compound  space group  case  theory  remark  result  observed
C3Ge2Si  P3m1, No. 156  -  PET-OMat-S (machine-learned potential)  -  direction-averaged lattice contribution to the thermal conductivity at 300 K 155.7 W/(m K); lattice thermal conductivity κ⊥ (normal to c) at 300 K 176.8 W/(m K); c-axis lattice thermal conductivity at 300 K 113.4 W/(m K); direction-averaged lattice contribution to the thermal conductivity at 300 K with every element isotopically pure 271.7 W/(m K)  -
AgGaCl4  I-4, No. 82  -  MACE-MPA-0 (machine-learned potential)  without LO-TO splitting  maximum zone-center phonon frequency (no LO-TO splitting) 334 cm-1  -
orthorhombic CsPbBr3  Pnma, No. 62  uniaxially strained by -1.2% along [100]  hybrid DFT (HSE06)  -  theoretical band gap Eg 3.69 eV  -
Y4AuZn2Al  R-3m  -  BEEF-vdW  -  mean density of states in a window of roughly ±0.2 eV centred on EF 0.771 states/eV per atom  -
LiPbBi  P4/nmm, No. 129  -  DFT (PBEsol)  -  C44 13.49 GPa; Voigt-Reuss-Hill Poisson ratio ν_VRH 0.301; longitudinal sound speed in the polycrystalline material 2.657 km/s; transverse sound velocity vt of the polycrystalline aggregate 1.417 km/s; θD from elastic constants 158.5 K  -
Mg2Zn2SnSiO8  C2/m, No. 12  -  DFT (r2SCAN)  -  ΔEf -2.32 eV atom⁻¹  -
Cs4ZnP2  R-3m, No. 166  (0001) plane strained biaxially by +0.8%  DFT (r2SCAN)  -  lattice constant a 6.224 Å; lattice parameter c 27.38 Å; density ρ 3.573 g/cm3; mean distance to the closest neighbouring atom 3.015 Å; minimum distance from Cs to its nearest neighbors 3.524 Å; longest Cs–neighbour distance in the first coordination sphere 3.791 Å  -
Hf2TiInC  P4/mmm, No. 123  -  DFT (PBEsol)  -  ρ0λ within the basal plane 14.27 10⁻¹⁶ Ω m²; out-of-plane (c-axis) ρλ product 20.32 10⁻¹⁶ Ω m²; Voigt-Reuss-Hill Poisson ratio ν_VRH 0.261; longitudinal sound speed in the polycrystalline material 5.116 km/s; transverse sound velocity vt of the polycrystalline aggregate 2.909 km/s; θD from elastic constants 375.5 K  -
CsZnTlF4  I4mm, No. 107  -  DFT (PBEsol)  -  harmonic mean of the directional hole effective masses 1.637 m0; Voigt–Reuss–Hill shear modulus 9.45 GPa; VRH Young's modulus 25.72 GPa; C11 62.46 GPa; C12 24.85 GPa  -
CsMgBi  P4/nmm, No. 129  -  hybrid DFT (HSE06)  -  theoretical band gap Eg 1.02 eV  -
orthorhombic CrB  -  shear strain of +1.2% between the [100] and [010] directions  DFT (r2SCAN)  -  frequency of the lowest Γ-point optical mode (negative values denote imaginary frequencies) 287.6 cm-1  -
WMoSi2C4  P3m1, No. 156  -  DFT (r2SCAN)  -  ΔEf 0.12 eV atom⁻¹  -
LuCu2  Fd-3m, No. 227  in the LuIr2 lattice  MS2  -  mean density of states in a window of roughly ±0.2 eV centred on EF 0.711 states/eV per atom  -
TiW2  P-3m1, No. 164  -  DFT (r2SCAN)  -  phonon resistivity ρph perpendicular to c at T = 300 K 15.35 μΩ-cm; phonon-limited resistivity along the c axis at 300 K 16.33 μΩ-cm; λ 0.455; electron mean free path (EMFP) at 300 K 5.346 nm  -
B3As2Sb  P-4m2  -  DFT-LDA  -  theoretical band gap Eg 0.74 eV  -
ZrS3  P21/m, No. 11  uniaxially strained by +1.5% along [100]  rev-vdW-DF2  without LO-TO splitting  maximum zone-center phonon frequency (no LO-TO splitting) 505 cm-1  unstrained ZrS3 (monoclinic ZrS3 type, P21/m): highest zone-centre phonon = 527 cm⁻¹ (Raman spectroscopy)